First-principles data

With r²SCAN+rVV10, we obtain for BaYO2 (R-3m) a formation energy per atom of -3.1 eV per atom.

With r²SCAN+U, we obtain for MnTiO4 (P-421m) a modulus of rigidity (G) of 121 GPa and an E of 310 GPa.

With hybrid DFT (HSE06), we obtain for Ta2O5 (C2/c, #15) a mean atomic volume of 14 A^3/atom. Experimentally, Ta2O5 (Pmmm) has a volume of 12.73 Å³/atom (diffraction).

Calculations on the (100) surface of RaBiO3 (Pm-3m) with r²SCAN+rVV10 yield a surface energy σ of 0.8 J/m².

With DFT (r2SCAN), we obtain for LuCuTeSe (P3m1, #156) a hydrogenic donor ionization energy ED of 54.1 meV, an effective donor Bohr radius aD of 8.0 angstrom and a static dielectric constant for point-charge screening of 16.0.

Calculations on Lu2O2Se (P63/mmc, #194) with r²SCAN+rVV10 yield a modulus of rigidity (G) of 72 GPa and an E of 183 GPa.

Calculations on La47Ni15CuC (Cm, #8) with DFT (r2SCAN) yield a crystallographic density Dx of 6.52 g/cc, a decomposition energy ΔEd (compound minus competing phases) of 33 meV atom⁻¹, a crystal binding energy relative to isolated atoms of 4.30 eV per atom and a N(EF) of 1.02 per eV per atom.

Calculations on Na4Pt3Bi2 (P-62m, #189) with DFT (r2SCAN) yield an incompressibility of 56 GPa.

With DFT (r2SCAN), we obtain for a neutral O vacancy in TlSc3O6 (Ia-3) (O-rich) an energy of formation of 3.3 eV.

With DFT (r2SCAN), we obtain for PrCuGeH (P-3m1, #164) a formation energy per atom of -0.6 eV per atom.

Calculations on Au4Ga2Ge7 (Amm2, #38) with DFT (r2SCAN) yield a mean atomic volume of 21 A^3/atom.

With r²SCAN+rVV10, we obtain for H2SiCO (P4/m, #83) a formation energy per atom of -1.1 eV per atom.

With an estimate of Ce³⁺'s light (PBEsol ΔSCF and a learned potential's force constants), we obtain for paralstonite BaCa(CO3)2 an estimated Ce³⁺ Stokes shift of 0.35 eV and an estimated bandwidth of each component of the Ce³⁺ emission doublet at 300 K of 243 meV.

With DFT (r2SCAN), we obtain for Fe2BeB2 (P4/mbm) a formation energy per atom of -0.3 eV per atom.

With DFT (r2SCAN), we obtain for Nb2SnB3 (Cmmm, #65) a crystallographic density Dx of 7.24 g/cc, a decomposition energy ΔEd (compound minus competing phases) of 110 meV atom⁻¹, a crystal binding energy relative to isolated atoms of 6.36 eV per atom and a N(EF) of 0.27 per eV per atom.

With DFT (r2SCAN), we obtain for Mn2Au2OS3 (P-6m2, #187) (remark: the magnetic order is undecided) a maximum atomic magnetic moment μ_max of 3.73 μ_B, a μ0M of 0.00 T, an absolute value of the spin polarization at EF of 0.00 % and an energy of the lowest non-ferromagnetic order relative to the ferromagnetic state of -3 meV per magnetic atom.